Simulation summary

Calculations on Sc5Ga3N8 (space group Immm) with DFT (PBEsol) yield a theoretical minimum direct band gap of 0.587 eV. Calculations on monoclinic La$_{3}$YO$_{8}$ (space group Cm) with r²SCAN+D3(BJ) yield an effective mass of electrons of 1.40 m_e. With hybrid DFT (HSE06), we obtain for SnSiC (space group Imm2) an electronic DOS in a window of about ±0.2 eV centered on the Fermi energy of 0.166 states/eV per atom. Calculations on Pt2Cu2AsPS4 (space group Cm) with MACE-MPA-0 (machine-learned potential) yield a lowest optical phonon frequency at Γ (imaginary shown as negative) of 76.86 cm⁻¹. Calculations on 2-MnP4 (space group P-1) (+2% biaxial strain in the (010) plane) with hybrid DFT (HSE06) yield a cell length a of 5.172 Å, a b lattice parameter of 5.770 Å, a c of 5.930 Å, a mass density of 4.025 g/cm3, a mean nearest-neighbour distance of 2.216 Å and a shortest P–neighbor distance in the first coordination shell of 2.200 Å. Experimentally, MnP4 (P-1) has a = 5.861, b = 5.104, c = 5.836 Å (diffraction, on the paper's own axes). Experimentally, unstrained MnP4 (triclinic 2-layer (2L), P-1) has a density of 4.065 g/cm³ (298 K, X-ray density). Calculations on Zr2Ta2SiGe (space group Imma) (+2% biaxial strain in the (001) plane) with PET-OMAD-S (machine-learned potential) yield a volume of 18.5 Å³/atom. Calculations on tetragonal MnPb$_{2}$ (space group I4/mcm) (strained +4.5% in shear between [110] and [001]) with MACE-MPA-0 (machine-learned potential) yield a lowest optical phonon frequency at Γ (imaginary shown as negative) of 40.96 cm⁻¹. Calculations on In7PAs6 (space group R3m) with SevenNet-0+D3(BJ) (machine-learned potential) yield a volume of 27.9 Å³/atom. With HSE12s, we obtain for orthorhombic Li$_{2}$CdGeSe$_{2}$Te$_{2}$ (space group Fmm2) a theoretical minimum direct band gap of 1.425 eV. With DFT (r2SCAN), we obtain for monoclinic In$_{3}$Ga$_{2}$P$_{2}$Sb$_{3}$ (space group C2) a volume of 28.6 Å³/atom. Calculations on orthorhombic TeSeO$_{4}$ (space group C222$_{1}$) with DFT (PBEsol) yield a theoretical energy gap of 2.79 eV. With GFN1-xTB (tight binding), we obtain for SbAl3As4 (space group P3m1) a lowest optical phonon frequency at Γ (imaginary shown as negative) of -40.05 cm⁻¹. With DFT (PBEsol), we obtain for tetragonal NaBaTeF (space group P4/nmm) a theoretical minimum direct band gap of 2.614 eV. Calculations on rhombohedral InGa$_{2}$AlO$_{6}$ (space group R$\bar{3}$) ((0001)-plane biaxial strain: -0.75%) with r²SCAN+D3(BJ)-ATM yield an energy relative to the unstrained structure of 1.945 meV per atom and a mean in-plane stress (negative in compression) of -4.018 GPa. With DFT (r2SCAN), we obtain for orthorhombic MnCoRuSn (space group Pmmm) (remark: without LO-TO splitting) a top zone-centre optical mode of 269 cm⁻¹. With DFT (PBEsol), we obtain for rhombohedral Lu$_{2}$Mn$_{3}$Fe (space group R$\bar{3}$m) a heat of formation of -0.05 eV/atom.